## CoBiS [Pmn21], +2.25% biaxial strain in the (010) plane
r2SCAN meta-GGA results
cell length a: 3.770 Å
lattice constant b: 4.894 Å
c-axis length: 6.089 Å
calculated density: 8.867 g/cm3
average nearest-neighbor distance: 2.410 Å
min. Co–1NN distance: 2.320 Å

## Ta2CoAl3 [R-3m], +1% uniaxial strain along [11-20], other dimensions held
SevenNet-l3i5 (machine-learned potential) results
strain energy: 1.151 meV per atom
stress along the uniaxial loading direction (positive for tension): 2.464 GPa

## PdGaO<sub>2</sub> [R-3m]
LDA (VWN) results
density of states within about 0.4 eV of the Fermi energy: 0.196 states/eV per atom

## La2RhGe [Amm2]
PBEsol+DMFT results
largest paramagnetic-state d-shell local moment at long times: 0.044 μ_B
largest instantaneous d-shell magnetic moment: 1.199 μ_B
mass enhancement factor: 1.023

## HfRhPtSi [I-4m2]
r2SCAN meta-GGA results
average volume per atom: 15.4 Å³ per atom

## Rb2KTlCl4 [P2/m]
DFT (PBEsol) results
average volume per atom: 33.0 Å³ per atom

## ZrPtO4 [I41md]
r2SCAN meta-GGA results
average volume per atom: 11.9 Å³ per atom

## Pb<sub>2</sub>SnSe<sub>2</sub>Te [P-3m1]
DFT (PBEsol) results
lowest optical phonon frequency at Γ (imaginary shown as negative): 23.56 cm-1

## InGaB2N4 [I-42m], +0.8% biaxial strain in the (110) plane
r²SCAN+rVV10 results
theoretical minimum vertical band gap: 2.177 eV

## Te<sub>4</sub>As<sub>3</sub>PI<sub>4</sub> [P3m1]
ωB97X results
theoretical bandgap: 4.81 eV

## Nb4Ta3Mo2 [P-3m1]
r²SCAN+SOC results
theoretical bandgap: 0.00 eV

## TaVCu6Zn4 [I4/mmm]
SCAN results
theoretical bandgap: 0.00 eV

## ordered Hf<sub>1.5</sub>Ti<sub>0.5</sub>Ge [Fmm2]
r2SCAN meta-GGA results
average volume per atom: 18.5 Å³ per atom

## Lu3CuO6 [P-1], +3% uniaxial strain along [100], other dimensions held
DD-r²SCANH+SOC results
theoretical bandgap: 2.25 eV

## MgZrRu<sub>4</sub> [F-43m]
PET-OMat-S (machine-learned potential) results
ΔH<sub>f</sub>: -0.13 eV/atom

## HfMo<sub>3</sub> [P4/mmm]
PET-OMAD-S (machine-learned potential) results
lowest optical phonon frequency at Γ (imaginary shown as negative): 146.7 cm-1

## ZrIn<sub>2</sub>Zn [I4/mmm]
SCAN+rVV10 results
theoretical bandgap: 0.00 eV

## Y2Co2RhPb [C2/m]
DFT (PBEsol) results
calculated density: 9.443 g/cm3
average nearest-neighbor distance: 2.743 Å
cell length a: 8.794 Å
lattice constant b: 5.330 Å
c-axis length: 5.437 Å
conventional unit-cell parameter β: 123.3 degrees

## Cd6SSeTe4 [P3m1]
BEEF-vdW results
remark: doubtful: it includes the strain energy of another functional's geometry
ΔH<sub>f</sub>: -0.48 eV/atom

## Mg<sub>2</sub>TiSe<sub>4</sub> [Fd-3m], at p = 1.5 GPa
DFT (PBEsol) results
lowest optical phonon frequency at Γ (imaginary shown as negative): 57.43 cm-1

## NbOI<sub>2</sub> [C2]
SevenNet-l3i5+D3(BJ) (machine-learned potential) results
average volume per atom: 26.8 Å³ per atom

## TaZn<sub>2</sub>Al [P4/mmm]
PET-OMAD-S (machine-learned potential) results
remark: without LO-TO splitting
highest optical phonon frequency at Γ: 325 cm-1

## CuZn2AlS4 [I-42m]
DFT (PBEsol) results
ΔH<sub>f</sub>: -0.84 eV/atom

## RuPd<sub>3</sub> [Pm-3m]
PET-OMat-S (machine-learned potential) results
polycrystalline longitudinal sound velocity: 4.887 km s⁻¹
polycrystalline shear wave velocity: 2.543 km s⁻¹
Debye temperature (elastic): 344.5 K

## ScCoSi [P4/nmm]
PET-OMat-S (machine-learned potential) results
modulus of rigidity (Hill average): 72.03 GPa
Hill Young's modulus E<sub>H</sub>: 180.6 GPa
C<sub>11</sub>: 213.3 GPa
C<sub>12</sub>: 80.23 GPa
C<sub>13</sub>: 79.65 GPa
C<sub>33</sub>: 194.4 GPa

## rock-salt ScSb [Fm-3m]
DFT-LDA results
density of states within about 0.4 eV of the Fermi energy: 0.218 states/eV per atom

## YTi<sub>2</sub>Rh<sub>3</sub> [P4/mmm]
r²SCAN+SOC results
density of states within about 0.2 eV of the Fermi energy: 0.648 states/eV per atom

## Zr2NiAl8 [P4/mmm]
EAM (force field) results
modulus of rigidity (Hill average): 9.74 GPa
Hill Young's modulus E<sub>H</sub>: 27.68 GPa
C<sub>11</sub>: 66.81 GPa
C<sub>12</sub>: 60.24 GPa
C<sub>13</sub>: 52.68 GPa
C<sub>33</sub>: 64.09 GPa

## MgLaAl<sub>2</sub> [P4/mmm]
optPBE-vdW results
remark: without LO-TO splitting
highest optical phonon frequency at Γ: 220 cm-1

## MgI2 [R-3m]
r²SCAN+D4+SOC results
average volume per atom: 35.1 Å³ per atom
experiment: MgI2 (P-3m1): volume = 34.18 Å³/atom (150 K, diffraction)

## V<sub>2</sub>ZrN [Cmmm]
rMS-RPBEl results
ΔH<sub>f</sub>: -0.68 eV/atom

## CaAs<sub>2</sub>O<sub>6</sub> [C2/m]
optPBE-vdW results
conduction-band effective mass: 0.53 m0